Simulation summary

formula	symmetry	system	theory	remark	highest optical phonon frequency at Γ [1/cm]	observed
Si2S3O	C2	+2% biaxial strain in the (010) plane	DFT (r2SCAN)	without LO-TO splitting	952	-
HfSiC2	P3m1	-	PET-OMAD-S+D3(BJ) (machine-learned potential)	without LO-TO splitting	794	-
NaCl (sodium chloride)	-	-	DFT (PBEsol)	without LO-TO splitting	167	NaCl (Fm-3m): highest zone-centre phonon 164 cm⁻¹ (film, far-infrared transmission)
AgCuAl2S4	I-42m	-	DFT (r2SCAN)	without LO-TO splitting	453	-
NbMnRuIr	F-43m	-	HSE12s	without LO-TO splitting	254	-
PtZnGa	P-62m	-	PET-OMat-S (machine-learned potential)	without LO-TO splitting	211	-
W2IrNi	Pmm2	+1.5% uniaxial strain parallel to [100]	hybrid DFT (HSE06)	without LO-TO splitting	229	-
Pt3TeS2Se3	Cm	-1% uniaxial strain along [010]	r²SCAN+D3(BJ)	without LO-TO splitting	324	-
V2S	P4/nmm	-	HSE06+D3(BJ)	without LO-TO splitting	437	-
V3Cr	Immm	-	DFT (r2SCAN)	without LO-TO splitting	300	-
RbKAg2Te2	P-3m1	-	DFT (r2SCAN)	without LO-TO splitting	133	-
Li6Au2IBr3	C2	-	DFT (r2SCAN)	without LO-TO splitting	350	-